DFT-LDA gives Hg6S5Se (P3m1, No. 156) a heat of formation of -0.22 eV per atom.

SevenNet-0+D3(BJ) (machine-learned potential) gives CdHfO3 (R3c) a heat of formation of -2.62 eV per atom.

PET-OMat-S (machine-learned potential) predicts that YIn2N3 (C2/c, No. 15) has a heat of formation of -0.44 eV per atom.

DFT (PBE) predicts that Cr3P (I-42m) (remark: doubtful: it includes the strain energy of another functional's geometry) has a heat of formation of -0.32 eV per atom. When Cr3P (I-4) is measured, the formation enthalpy is -184.2 kJ/mol, or -0.4774 eV/atom (powder, 298.15 K, Knudsen effusion and DSC).

DFT (PBEsol) predicts that Pb2GeSiO8 (Cmm2) has a heat of formation of -1.50 eV per atom.

DFT (PBEsol) gives Ta3Hf4VSi8 (Pmm2, No. 25) (remark: doubtful: it includes the strain energy of another functional's geometry) a heat of formation of -0.40 eV per atom.

DFT (PBE) gives ordered Sn0.75Si0.25Se2 (Immm, No. 71) a heat of formation of -0.11 eV per atom.

r2SCAN meta-GGA predicts that Ag3PTe4 (I-42m, No. 121) has a heat of formation of 0.00 eV per atom.

DFT (PBEsol) gives Re3Mn3In2C2 (P4mm, No. 99) (remark: not the ground state) a heat of formation of 0.22 eV per atom.

DFT-LDA predicts that ordered Si0.5Sn0.5 (P6_3mc, No. 186) (P63mc starting geometry (form 2)) (remark: doubtful: it includes the strain energy of another functional's geometry) has a heat of formation of 0.15 eV per atom.

LAK predicts that Rb2GeSnIBr5 (Pmmm) (remark: doubtful: it includes the strain energy of another functional's geometry) has a heat of formation of -1.29 eV per atom.

PET-OMat-S (machine-learned potential) gives Ti2CN (Cm, No. 8) a heat of formation of -1.36 eV per atom.

AM05 gives TaVO5 (I4mm, No. 107) (remark: doubtful: it includes the strain energy of another functional's geometry) a heat of formation of -2.41 eV per atom.

DFT (PBE) gives CuSrLaTeO6 (F-43m, No. 216) a heat of formation of -1.87 eV per atom.

BLYP predicts that AlTaO4 (P-4m2) (remark: doubtful: it includes the strain energy of another functional's geometry) has a heat of formation of -2.90 eV per atom.

DFT-LDA predicts that AlGe2TaO6 (Fm-3m, No. 225) has a heat of formation of -2.31 eV per atom.